DFT results

1. Fe2Co2Cu5Au3 [Cm], -1.5% biaxial strain in the (001) plane, other dimensions held: HSE06 net magnetic moment μ 0.86 Bohr magnetons per atom
2. Fe1 Pd2 Zn1 [No. 139], magnetic ordering: 90° spiral: rVV10 net magnetic moment μ 0.00 Bohr magnetons per atom
3. Mn1 Pd2 Pt1 [No. 123]: r2SCAN net magnetic moment μ 1.24 Bohr magnetons per atom
4. Fe6 In2 Pb3 Sn1 [No. 44], P = 9 GPa: HSE06 (remark: not the ground state) net magnetic moment μ 1.30 Bohr magnetons per atom
5. manganese aluminum [No. 221], (001) biaxial strain, ε = +0.8%: LDA (VWN) net magnetic moment μ 0.90 Bohr magnetons per atom
6. Fe2 Pt1 [No. 164], P = 20 GPa: vdW-DF-C09 net magnetic moment μ 1.96 Bohr magnetons per atom
7. ordered CuSn0.5Si0.5F6 [No. 2]: HSE06 net magnetic moment μ 0.12 Bohr magnetons per atom
8. F2 Mn1 S6 [No. 12], AFM stacking of FM (010) layers: HSE06 net magnetic moment μ 0.00 Bohr magnetons per atom
9. O4 Sn1 V1 [No. 109], up-up-down-down magnetic structure: HSE06 net magnetic moment μ 0.00 Bohr magnetons per atom
10. copper(II) hexafluorosilicate [No. 148]: WC net magnetic moment μ 0.12 Bohr magnetons per atom
11. Fe3 Mn1 [No. 59]: mTASK net magnetic moment μ 2.93 Bohr magnetons per atom
12. Co2 Cu2 Ti3 [No. 139], P = 6 GPa: PBEsol (remark: doubtful) net magnetic moment μ 0.07 Bohr magnetons per atom
13. Ca2 Mn1 O6 Sb1 [No. 12], [001], [010] shear strain component = +3.6%: r²SCAN+rVV10 (remark: not the ground state) net magnetic moment μ 0.40 Bohr magnetons per atom
14. Ir1 Mn3 Rh1 Te8 [No. 8], P = 4 GPa: HSEsol (remark: doubtful: it relaxed to a cell whose proportions differ from the given one's by over 8%) net magnetic moment μ 0.87 Bohr magnetons per atom
15. Eu2MgZnAl6 [C222]: HISS net magnetic moment μ 1.41 Bohr magnetons per atom
16. O7 Pb1 Pr2 Sc2 [No. 139]: r²SCAN-L net magnetic moment μ 0.33 Bohr magnetons per atom
17. F5 Sn1 V1 [No. 71], AFM stacking of FM (001) layers: PBEsol net magnetic moment μ 0.00 Bohr magnetons per atom
18. Cr1 N5 Ti3 V1 [No. 160], (0001) biaxial strain, ε = +1%: PBEsol net magnetic moment μ 0.20 Bohr magnetons per atom
19. H6 Mn1 Na1 Rb2 [No. 164]: BEEF-vdW net magnetic moment μ 0.20 Bohr magnetons per atom
20. CoB2PbO6 [R-3]: HLE16 net magnetic moment μ 0.30 Bohr magnetons per atom
21. As1 Cr1 Ni6 [No. 123], at the lattice parameters of CrNi6Sb: r2SCAN (remark: doubtful) net magnetic moment μ 0.79 Bohr magnetons per atom
22. C10H22MnN4O16P4 [P-1]: rVV10 net magnetic moment μ 0.09 Bohr magnetons per atom
23. Ba4 O8 Ru1 Ti1 [No. 65], -1.5% [010] uniaxial strain, lateral dimensions fixed: r2SCAN net magnetic moment μ 0.14 Bohr magnetons per atom
24. Cr2 Pd1 Te6 [No. 162], +1% [11-20] uniaxial strain, lateral dimensions fixed: HSE06 net magnetic moment μ 0.57 Bohr magnetons per atom
25. Cu6 Fe2 S8 Sn1 [No. 115]: HSE06 (remark: not the ground state) net magnetic moment μ 0.47 Bohr magnetons per atom
26. Co2 Mn1 Pb1 [No. 225], at the lattice parameters of MnCo2Sn: WC net magnetic moment μ 1.27 Bohr magnetons per atom
27. alpha-bismuth ferrite, (11-20) biaxial strain, ε = +1%: PBEsol net magnetic moment μ 0.00 Bohr magnetons per atom [observed: BiFeO3 (perovskite): saturation moment per atom = 0.01 μB (in a saturating field, 5 K, weak ferromagnetism of canted antiferromagnet, epitaxial film, SQUID magnetometry)]
28. O8 V3 W1 [No. 10], [010], [001] shear strain component = +3.6%: PBEsol net magnetic moment μ 0.34 Bohr magnetons per atom
29. Ni2 Ru1 [No. 10]: r2SCAN net magnetic moment μ 0.42 Bohr magnetons per atom
30. cobalt oxyfluoride [No. 92], at the lattice parameters of TiOF: OFR2 net magnetic moment μ 0.68 Bohr magnetons per atom
31. Co1 Ni3 Ru6 [No. 99], (001) biaxial strain, ε = -3.6%: PBEsol net magnetic moment μ 0.09 Bohr magnetons per atom
32. Mn1 Pt3 [No. 123], (001) plane strained biaxially by +2.4%, remaining dimensions unchanged: r2SCAN net magnetic moment μ 0.00 Bohr magnetons per atom [observed: unstrained Mn1 Pt3 (Pm-3m): saturation moment per atom = 1.01 μB]